How well do first-principles methods describe LuNi5 (P6/mmm)?

Lattice constant a: calculated: r2SCAN 4.789 Å; PBEsol 4.76 Å; PBE 4.839 Å | measured: 4.834 Å (diffraction); 4.832 Å
Lattice constant c: calculated: PBE 3.957 Å; PBEsol 3.896 Å; r2SCAN 3.912 Å | measured: 3.969 Å (diffraction); 3.961 Å
Volume: calculated: PBEsol 12.75 Å³/atom; PET-OMat-S (machine-learned potential) 13.17 Å³/atom; r2SCAN 12.91 Å³/atom; SevenNet-0 (machine-learned potential) 13.19 Å³/atom; MACE-MPA-0 (machine-learned potential) 13.28 Å³/atom; BEEF-vdW 13.57 Å³/atom; SevenNet-l3i5 (machine-learned potential) 13.21 Å³/atom; PBE 13.37 Å³/atom | measured: 13.39 Å³/atom (diffraction)